compound & symmetry & system & theory & remark & result & experiment \\
\hline
Bi4O7 & P-1 & +2% biaxial strain in the (001) plane, other dimensions held & GW (G0W0 from r²SCAN) & - & theoretical VBM–CBM gap 2.32 eV & unstrained Bi4O7 (P-1): band gap 1.82 eV (powder, UV-vis diffuse reflectance) \\
Hf$_3$ZrSb$_2$ & #12 & - & r²SCAN & - & mass density 10.90 g/cc; average nearest-neighbour interatomic distance 2.900 angstrom; mean nearest-neighbour (NN) distance of zirconium for a coordination number of 5 2.940 angstrom; mean nearest-neighbour (NN) distance of hafnium for a coordination number of 5 2.945 angstrom & - \\
TaNbBi$_2$ & #25 & (010) biaxial strain, ε = -1% & PET-MAD-S 1.6 (machine-learned potential) & without LO-TO splitting & highest-frequency Γ mode without LO–TO splitting 232 cm^-1 & - \\
CdZn$_3$Hg$_2$S$_5$Se & #8 & (001) biaxial strain, ε = +2.4% & Stillinger-Weber (force field) & without LO-TO splitting & highest-frequency Γ mode without LO–TO splitting 442 cm^-1 & - \\